Simulation summary

Crystal  Space group  Case  lab value  Theory  Remark  Highest-frequency Γ mode without LO–TO splitting [cm^-1]
RuIr  P4/mmm  +0.75% shear strain between [001] and [110]  -  revPBE  without LO-TO splitting  161
TaWO₄  Cmmm  -  -  DFT (r2SCAN)  without LO-TO splitting  700
Zn6SeS2Te3  P31m  -  -  Stillinger-Weber (force field)  without LO-TO splitting  412
hexagonal close-packed magnesium  -  -  highest zone-centre phonon = 7.23 THz, or 241 cm⁻¹ (hcp, 290 K, Γ3+ mode, from force-constant fit to measured phonon data)  MACE-MPA-0 (machine-learned potential)  without LO-TO splitting  222
NbSe₂F  P2₁2₁2₁  -  -  SevenNet-l3i5 (machine-learned potential)  without LO-TO splitting  617
In₃P₂Sb  P3m1  -  In3P2Sb (alloy, F-43m): highest zone-centre phonon = 295 cm⁻¹ (film, room-temperature Raman scattering)  PBE+D3(BJ)  without LO-TO splitting  317
ordered Sc₀.₅In₀.₂₅Al₀.₂₅N  I4̄m2  -0.8% biaxial strain in the (100) plane  -  DFT-PBEsol  without LO-TO splitting  628
half-Heusler GdPtBi  -  -  highest zone-centre phonon = 140 cm⁻¹ (single crystal, infrared reflectivity)  DFT-PBEsol  without LO-TO splitting  131
2H-silicon carbide  -  -0.75% biaxial strain in the (0001) plane  unstrained SiC (3-layer polytype, F-43m): highest zone-centre phonon = 795 cm⁻¹ (Raman)  rSCAN  without LO-TO splitting  856
ordered Ga₀.₇₅Al₀.₂₅N  P4̄3m  +1.6% biaxial strain in the (001) plane, other dimensions held  -  GFN1-xTB (tight binding)  without LO-TO splitting  455
rock-salt mercury telluride  -  -  HgTe (zinc blende, F-43m): highest zone-centre phonon = 116 cm⁻¹ (film, 1.5 K, resonant Raman scattering)  PW91  without LO-TO splitting  78
Ni₄AgCuSn₂  P4/mmm  -  -  PET-OMat-S (machine-learned potential)  without LO-TO splitting  236
tetragonal rutile vanadium dioxide  -  -  VO2 (low-temperature phase, P21/c): highest zone-centre phonon = 710 cm⁻¹ (infrared-active, E perpendicular to a_m, infrared spectroscopy)  PET-OMat-S (machine-learned potential)  doubtful: it relaxed to a cell whose proportions differ from the given one's by over 8%; without LO-TO splitting  765
ordered W₀.₇₅Mo₀.₂₅S₂  P6̄m2  -  -  r2SCAN+rVV10  without LO-TO splitting  473
FeCoB2  I-4m2  -  -  PET-OMat-S (machine-learned potential)  without LO-TO splitting  732
Sb2GaP2As  P3m1  -  -  MACE-MPA-0 (machine-learned potential)  without LO-TO splitting  327